Calculated properties

Calculations on YGaN₂ (R-3m, rhombohedral) with DFT (PBEsol) yield a hole mass (harmonic mean over directions) of 0.650 m_e.
With DFT (r2SCAN), we obtain for wolframite-type magnesium wolframate (-2% (010) biaxial strain) (remark: doubtful) a hole mass (harmonic mean over directions) of 1.562 m_e.
Calculations on GaAl₄Sb₅ (Cm, monoclinic) with DFT (PBEsol) yield a hole mass (harmonic mean over directions) of 0.146 m_e.
With DFT (PBE), we obtain for Na₂TaNbO₆ (P4/m, tetragonal) (+3% (001) biaxial strain) (remark: doubtful) a hole mass (harmonic mean over directions) of 1.694 m_e.
Calculations on CaBrCl (P2/m) (+1.2% biaxial strain in the (001) plane) with PBE+D3(BJ) (remark: doubtful) yield a hole mass (harmonic mean over directions) of 1.512 m_e.
With DFT (PBEsol), we obtain for trigonal K₃NaCr₂O₈ (under biaxial strain of +2% in the (10-10) plane, other dimensions fixed) (remark: doubtful) a hole mass (harmonic mean over directions) of 4.165 m_e.
Calculations on WMo₃S₈ (P-6m2, hexagonal) (under biaxial strain of +1% in the (0001) plane, other dimensions fixed) with PBE+D3(BJ) yield a hole mass (harmonic mean over directions) of 0.681 m_e, an energy relative to the unstrained cell of 2.845 meV/atom and a mean in-plane stress, positive in tension of 2.810 GPa.
Calculations on GeSiN₂O (Cc, monoclinic) with DFT (r2SCAN) (remark: doubtful) yield a hole mass (harmonic mean over directions) of 5.184 m_e.
Calculations on orthorhombic sodium borofluoride with PBEsol+U (remark: doubtful) yield a hole mass (harmonic mean over directions) of 5.958 m_e.
With GLLB-SC, we obtain for BePb2S2Se (P3m1) a hole mass (harmonic mean over directions) of 0.678 m_e.
Calculations on a sheet of W2Mo2S5Se3 (+3.6% uniaxial strain in its plane, at right angles to a shortest lattice vector) with DFT (PBEsol) (remark: doubtful) yield a hole mass (harmonic mean over directions) of 2.947 m_e.
With PBEsol+D3, we obtain for Si₂GeO₆ (C222, orthorhombic) ([100] axis strained by +2%, remaining dimensions unchanged) (remark: doubtful) a hole mass (harmonic mean over directions) of 2.671 m_e.
Calculations on Mo4Se4TeS3 (Cm) with PBE+D3(BJ) yield a hole mass (harmonic mean over directions) of 0.977 m_e.
With SCAN, we obtain for TaNb3N4 (Pmm2) (+3% uniaxial strain along [010]) (remark: doubtful) a hole mass (harmonic mean over directions) of 0.203 m_e.
With optB86b-vdW, we obtain for a sheet of CrOBr (-1.5% biaxial strain in its plane) a hole mass (harmonic mean over directions) of 0.587 m_e and a largest spin moment on one atom of 2.818 μB.
Calculations on Pb₃ZrTi₂O₉ (Pm, monoclinic) (under uniaxial strain of -1.5% in the [010] direction) with DFT (PBE) (remark: doubtful) yield a hole mass (harmonic mean over directions) of 0.524 m_e.
Calculations on La2LuAlO6 (C2/m) (-0.8% uniaxial strain along [001]) with DFT (r2SCAN) yield a hole mass (harmonic mean over directions) of 1.407 m_e, an energy relative to the unstrained cell of 0.739 meV/atom and a uniaxial stress, positive in tension of -2.151 GPa.
Calculations on SnSi7C8 (Pm) (+3% shear strain between [010] and [100]) with GFN1-xTB (tight binding) yield a hole mass (harmonic mean over directions) of 1.134 m_e, an energy relative to the unstrained cell of 4.055 meV/atom and a shear stress of 3.763 GPa.
With DFT (PBEsol), we obtain for zinc chromite (I4₁/amd, tetragonal) (+2.25% (001) biaxial strain) a hole mass (harmonic mean over directions) of 2.431 m_e, a largest spin moment on one atom of 2.700 μB, an energy relative to the unstrained cell of 7.771 meV/atom and a mean in-plane stress, positive in tension of 5.619 GPa.
With GFN1-xTB (tight binding), we obtain for WMo₂S₄Se₂ (Cm, monoclinic) ([010] axis strained by +1.5%, remaining dimensions unchanged) a hole mass (harmonic mean over directions) of 1.206 m_e.
With DFT (PBE), we obtain for hafnium titanate (Cm, monoclinic) (under uniaxial strain of -1% in the [010] direction) (remark: doubtful) a hole mass (harmonic mean over directions) of 4.111 m_e.
With LDA (VWN), we obtain for Hf₂TiO₆ (P-3m1, trigonal) (fixed Hf₂ZrO₆ cell) a hole mass (harmonic mean over directions) of 0.698 m_e.
With DFT (PBE), we obtain for Ga4PAs3 (I-42m) (-1.5% biaxial strain in the (001) plane) a hole mass (harmonic mean over directions) of 0.091 m_e, an energy relative to the unstrained cell of 3.959 meV/atom and a mean in-plane stress, positive in tension of -1.784 GPa.
With GLLB-SC, we obtain for WS2 (P63/mmc) (+1.5% uniaxial strain along [1-100]) a hole mass (harmonic mean over directions) of 0.620 m_e. Experiment gives WS2 (single layer, P63/mmc) a hole mass of 0.39 m_e (monolayer, film, 300 K, parabolic fit of ARPES bands).